First-principles data

Calculations on V5OsSi2 (P-4m2, no. 115) with r2SCAN meta-GGA yield an average volume per atom of 12.7 Å³ per atom. With MACE-MPA-0 (machine-learned potential), we obtain for TaMo2Si3C6 (P3m1, no. 156) a formation energy from the elements of 0.03 eV/atom. With PET-OMat-S (machine-learned potential), we obtain for Pt2NiCu9 (Cmmm, no. 65) a VRH shear modulus G of 56.00 GPa, a Young's modulus (Voigt–Reuss–Hill average) of 150.6 GPa, a Poisson's ratio (Voigt–Reuss–Hill average) of 0.344, an aggregate compressional wave velocity V_P of 4.556 km s⁻¹, a polycrystalline shear wave velocity of 2.219 km s⁻¹ and a Debye temperature (elastic) of 320.5 K. With HSE06 hybrid DFT, we obtain for Ca2CdPt4Ge3 (P-4m2) an incompressibility of 89 GPa. With DFT-LDA, we obtain for rock-salt YSe (Fm-3m) an average volume per atom of 22.5 Å³ per atom. Experimentally, YSe (Fm-3m) has a volume of 23.19 Å³/atom (diffraction). Calculations on Ag7Ge (Fm-3m, no. 225) with PET-OMAD-S (machine-learned potential) (remark: without LO-TO splitting) yield a highest phonon wavenumber at q = 0 (without LO–TO splitting) of 181 cm^-1. With r2SCAN meta-GGA, we obtain for V2NiRu7Si6 (Fmm2) a theoretical energy band gap of 0.00 eV. Calculations on Ru2CoPt4Cu (P4/mmm, no. 123) (-1% (001) biaxial strain) with GGA-PBEsol yield a (001) out-of-plane strain of 1.101 %.